compound & space group & case & method & remark & result & lab value \\
\hline
Mg$_5$PbSSe$_5$ & No. 146 & - & DFT-PBEsol & - & compression modulus 42 GPa & - \\
HfTi$_3$Si$_2$C$_6$ & No. 156 & +1.6% uniaxial strain parallel to [11-20] & B3PW91 & - & calculated direct band gap 1.893 eV & - \\
Ta$_6$PtAl & No. 200 & - & DFT-r2SCAN & - & compression modulus 216 GPa & - \\
CoNiAgCu & No. 25 & - & DFT (LDA) & - & net magnetic moment μ 0.46 Bohr magnetons per atom & - \\
tetragonal CaTiO$_3$ perovskite & - & -0.75% uniaxial strain parallel to [110] & SOGGA11 & - & volume per atom 11.5 Å³/atom & unstrained CaTiO3 (I4/mcm): volume = 11.76 Å³/atom (298 K, diffraction) \\
NiTiO3 & R32 & R32 order with 75% unlike pairs & DFT-HSE06 & doubtful: it includes the strain energy of another functional's geometry & energy relative to the R-3 ordering with 25% unlike pairs 43.10 meV per atom & - \\
V2GaC & P63/mmc & -0.5% uniaxial strain along [1-100] & r2SCAN+rVV10 & - & calculated electronic band gap 0.00 eV & - \\
1T-HfS$_2$ & No. 164 & - & PET-MAD-S 1.6 (machine-learned potential) & doubtful: it includes the strain energy of another functional's geometry & formation enthalpy -1.84 eV per atom & - \\
Ag$_2$CrSe$_2$F & No. 59 & in the ferromagnetic phase & DFT-HSE06 & - & maximum spin magnetic moment on a single atom 3.157 μ_B & - \\
Cs$_2$NbBr$_4$I$_2$ & No. 139 & - & PBEsol+SOC & - & calculated electronic band gap 0.00 eV & - \\
GaAlSb2 & Pmm2 & - & WC & doubtful: it includes the strain energy of another functional's geometry & formation enthalpy -0.13 eV per atom & - \\
Li$_2$MgCl$_4$ & No. 65 & - & DFT-PBEsol & - & lowest zone-centre optic mode frequency (negative when imaginary) 106.3 1/cm & - \\
Zr$_3$AlC & No. 221 & - & DFT-PBEsol & - & Poisson's ratio (Voigt–Reuss–Hill average) 0.249; polycrystalline longitudinal sound velocity 6.738 km/s; polycrystalline shear wave velocity 3.893 km/s; Debye temperature (elastic) 491.4 K & - \\
TiSiC$_2$ & No. 25 & - & r2SCAN+rVV10 & - & mass per unit volume 3.693 g/cm3; average nearest-neighbor distance ⟨d$_{NN}$⟩ 1.784 Å; length of lattice vector a 2.574 Å; cell length b 2.976 Å; lattice parameter c 5.867 Å; mean distance between the titanium site and the 4 closest atoms 2.351 Å & - \\
Sr$_2$LuInTe$_4$ & No. 10 & at 2 GPa & DFT-HSE06 & doubtful: the gap is so narrow that the bands may be crossed or inverted & calculated direct band gap 0.839 eV & - \\
CaCo$_2$Ge$_2$ & No. 139 & lattice parameters set to CaCo$_2$Sn$_2$ values & DFT-r2SCAN & - & degree of spin polarisation around E$_F$ -14.21 %; maximum spin magnetic moment on a single atom 0.774 μ_B & - \\